First-principles data

formula; space group; case; theory; result; experimental value
matlockite-type SrFBr; P4/nmm; (100) surface, 6.3 Å film; PBE; theoretical lowest direct band-gap energy E_dir 3.846 eV; -
TiSnSe4; P2/m; selenium-site phosphorus (PSe) (next to 1 Sn and 2 Ti), substituted fraction x = 1/16; r2SCAN; N(E) within ~0.4 eV of EF 0.223 states/eV per atom; -
In2AlGaZn2O8; R3m; -; MACE-MPA-0+D3(BJ) (machine-learned potential); bulk modulus B 162 GPa; -
SnGeTeSe; Cm; -; PBE; volume per atom 29.1 Å3/atom; -
indium monoselenide(010) surface; Pnnm; 5.5 Å thick film; PBE+D3(BJ); WF 4.48 eV; InSe (R3m): work function = 4.5 eV ((001) face, XPS secondary-electron cutoff)
Ga2AlAs3; P3m1; -; PET-OMat-S (machine-learned potential); formation enthalpy -0.38 eV/atom; -
AlB5N3P3; Cm; neutral nitrogen-on-phosphorus antisite (NP) (site 2 of 3), 36 atoms/cell; PBEsol+D3; "theoretical maximum gap around the Fermi energy 0.918 eV; theoretical energy gap between occupied and unoccupied states 0.918 eV"; -
shcherbinaite (vanadium pentoxide); -; two-dimensional (2D) nanosheet, 1L; r2SCAN+D3(BJ); electron affinity 6.66 eV; V2O5 (Pmmn): electron affinity = 6.46 eV